Simulation summary

Task: estimate the B3LYP result for C15 ScNi2.
Answer: volume 13.8 Å³ per atom
Experimentally, ScNi2 (Fd-3m) has a volume of 13.84 Å³/atom (diffraction).

Q: What does r2SCAN+rVV10 give for Au?
A: The bulk modulus is 168 GPa.
In the lab, it shows a bulk modulus of 166 GPa (fcc).

Task: estimate the DFT (PBE) result for Pb2(VO)3(SeO3)5 (#62).
Answer: energy of formation -1.36 eV per atom

Q: What does hybrid DFT (HSE06) give for CsYHgSe3 (#63)?
A: The lattice constant a is 4.274 Å, the lattice constant b is 16.272 Å and the lattice constant c is 11.121 Å.
In the lab, CsYHgSe3 (Cmcm) shows a = 4.223, b = 15.839, c = 10.997 Å (153 K, diffraction, on the paper's own axes).

Task: estimate the revPBE result for delafossite CuInO2 (#166) (remark: the highest polar mode's).
Answer: TO phonon at Γ 561 cm⁻¹

Task: estimate the HISS result for wurtz-stannite AgCd2GaS4 (on the r2SCAN structure).
Answer: calculated least direct gap 2.72 eV
In experiments on it, the optical gap is 2.15 eV (orthorhombic, 300 K).

Task: estimate the r2SCAN+U, Reuss's bound at 300 K result for ZnCr2O4 (#227).
Answer: bulk modulus 192 GPa
As measured, it has a bulk modulus of 183.1 GPa (spinel).

Task: estimate the HSE06+D3 result for chalcopyrite ZnGeAs2.
Answer: elastic constant C33 116 GPa, elastic constant C44 59.8 GPa and elastic constant C66 58.2 GPa

Task: estimate the r2SCAN0 result for V6O13 (#12).
Answer: spin moment of V 0.88 μB and spin moment of O 0.30 μB

Task: estimate the r2SCAN+rVV10 result for ErPt2 (#227).
Answer: volume 18.1 Å³ per atom
Measurements on it find a volume of 18.11 Å³/atom (diffraction).

Task: estimate the hybrid DFT (HSE06) result for RbTiO(AsO4) (#33).
Answer: energy of formation -2.23 eV per atom

Q: What does revTPSS give for α-CuN3?
A: The calculated least direct gap is 1.03 eV.
Experimentally, it has a band gap of 4.17 eV.